r2SCAN+U gives rhombohedral HfMnO3 (R3c) a calculated smallest direct gap of 3.71 eV and a calculated band gap in the presence of spin-orbit coupling of 3.69 eV. r2SCAN predicts that monoclinic BN5Sn3 (P2_1/m) has a calculated smallest direct gap of 0.83 eV. HSE06 predicts that trigonal Al5La4O18OsSr2 (P-3) has a calculated smallest direct gap of 2.61 eV, a crystal density of 6.74 g/cm3 and an energy above the lowest-energy combination of other phases of 6 meV atom⁻¹. Measurements on Sn3O4 (P21/c) find a band gap of 2.46 eV (powder, nanostructure, UV-vis diffuse reflectance). HSE06 gives Sn3O4 (P21/c) a calculated smallest direct gap of 2.76 eV and a calculated band gap in the presence of spin-orbit coupling of 2.48 eV. r2SCAN predicts that Ba2CuInS4 (P21/c) has a calculated smallest direct gap of 1.69 eV. HSE06 gives orthorhombic BaI6K2Mg (Cmc2_1) a calculated smallest direct gap of 4.41 eV and a calculated band gap in the presence of spin-orbit coupling of 4.25 eV. HSE06 predicts that monoclinic AlLa3O9Sc2 (C2/c) has a calculated smallest direct gap of 5.59 eV. HSE06 gives orthorhombic BiCsMn4Te3 (Amm2) a calculated smallest direct gap of 1.72 eV and a calculated band gap in the presence of spin-orbit coupling of 1.62 eV.